Crystal; Space group; System; experimental value; Theory; Remark; Result
SbSeO; I4/mmm; -; -; DFT-LDA; -; "elastic tensor component C11 142.9 GPa; elastic tensor component C12 86.70 GPa; elastic tensor component C13 55.83 GPa; elastic tensor component C33 120.4 GPa; elastic tensor component C44 -104.2 GPa"
potassium rubidium tin chloride (KRbSnCl6); P3m1; -; -; PET-MAD-S 1.6 (machine-learned potential); -; maximum zone-centre vibrational frequency of the computational cell 302.0 cm^-1
potassium copper oxide (KCuO); I4/mmm; +3% biaxial strain parallel to (001); unstrained KCuO (I4/mmm): volume 19.82 Å³/atom (diffraction); DFT (r2SCAN); -; volume 20.4 Å³ per atom
Mg2SnGeO6; R3; -; -; DFT (PBEsol); -; volume 10.5 Å³ per atom
lithium tantalum niobium oxide (Li4Ta3NbO12); Im-3m; -; -; DFT (PBEsol); doubtful; hole effective mass (harmonic mean over directions) 1.636 m0
Mg-Zr-Cd compound Mg2Zr2Cd; I4/mmm; using the Mg2Zr2Zn cell parameters; -; MACE-MPA-0 (machine-learned potential); -; lowest zone-center optical phonon frequency (negative if imaginary) 94.65 cm^-1
Hf-Ru-Al compound HfRuAl2; F-43m; -; -; PET-MAD-S 1.6 (machine-learned potential); -; formation enthalpy -0.55 eV atom⁻¹
Ba-Sr-Pd-Ga compound BaSrPd2Ga2; P-3m1; -; -; DFT-LDA; doubtful: it relaxed to a cell whose proportions differ from the given one's by over 8%; volume 23.8 Å³ per atom
CaAg2SiSe2S2; C2; -; -; MACE-MPA-0 (machine-learned potential); -; formation enthalpy -0.75 eV atom⁻¹
AgGa2AsSe2; I-4m2; -; -; PET-OMat-S (machine-learned potential); -; volume 25.2 Å³ per atom
TiTaCSi; Pmm2; -; -; DFT (PBEsol); -; bulk modulus B 180 GPa
mercury zinc telluride (Hg3ZnTe4); I-42m; -; -; Stillinger-Weber (force field); without LO-TO splitting; maximum zone-center phonon frequency (no LO-TO splitting) 250 cm^-1
barium copper aluminum silicide (BaCuAlSi2); I-4m2; -; -; MS-B86bl; -; volume 19.8 Å³ per atom
ZrSi; F-43m; -; -; WC; doubtful: the gap is so narrow that the bands may be crossed or inverted; theoretical smallest valence-to-conduction band gap at the same k-point 0.036 eV
CdGePAs; I212121; -; -; DFT (r2SCAN); -; formation enthalpy -0.16 eV atom⁻¹
cesium lead bromide (CsPbBr3); I4/mcm; -; -; DFT (PBEsol); -; theoretical smallest valence-to-conduction band gap at the same k-point 1.645 eV